TlTeH (P-1), +1.6% biaxial strain in the (100) plane | HSE06 | calculated lowest direct band-gap energy E_dir: 0.751 eV
FrRbTiCl6 (F-43m) | HSE06 | calculated lowest direct band-gap energy E_dir: 3.682 eV | arithmetic mean of the Voigt and Reuss shear moduli: 4.68 GPa | VRH Young's modulus: 12.06 GPa | elastic stiffness c11: 14.67 GPa | elastic stiffness c12: 6.88 GPa | elastic stiffness c44: 5.30 GPa
alpha-AgGaO2, uniaxial [0001] strain of -3% | PBEsol | calculated lowest direct band-gap energy E_dir: 2.173 eV; vs lab value: unstrained AgGaO2 (Pna21): band gap 2.19 eV (powder)
LiCa2NTe (P4/mmm) | PBEsol | calculated lowest direct band-gap energy E_dir: 0.265 eV
GaAl4As4Bi (I-4m2) | evGW0@PBEsol | calculated lowest direct band-gap energy E_dir: 1.258 eV
InSiTe3 (P-31m), biaxially strained by +2.4% in the (0001) plane, cell otherwise fixed | LDA | calculated lowest direct band-gap energy E_dir: 0.602 eV
RbKMgO2 (I4mm) | HSE06 | calculated lowest direct band-gap energy E_dir: 2.138 eV
InGaAl2N4 (I-4), under biaxial strain of +1.5% in the (001) plane | PBEsol | calculated lowest direct band-gap energy E_dir: 1.923 eV
diamond (C), +2.4% strain along [111], no Poisson relaxation | HSE06 | calculated lowest direct band-gap energy E_dir: 6.385 eV; vs lab value: unstrained C (diamond, Fd-3m): smallest direct gap 7.3 eV (298 K)
CuGaC4N4 (P-43m) | GLLB-SC | calculated lowest direct band-gap energy E_dir: 5.689 eV
ScAl5N6 (P-4m2), under biaxial strain of +1.6% in the (110) plane | PBEsol | calculated lowest direct band-gap energy E_dir: 2.632 eV
Sc2GaN3 (I4/mmm), biaxially strained by +2% in the (001) plane, cell otherwise fixed | HSE06 | calculated lowest direct band-gap energy E_dir: 1.636 eV | E(ε) − E(0): 12.28 meV per atom | mean in-plane stress (negative in compression): 8.643 GPa
Sn2Ge3SiN8 (R3m) | r2SCAN | calculated lowest direct band-gap energy E_dir: 2.007 eV
MgCd2S2Se (I-4m2), +0.8% biaxial strain in the (001) plane | HSE06 | calculated lowest direct band-gap energy E_dir: 2.406 eV
PbSWO6 (P3) | r2SCAN | calculated lowest direct band-gap energy E_dir: 3.312 eV
Li5NCl2 (R-3m) | LC-ωPBE | calculated lowest direct band-gap energy E_dir: 8.684 eV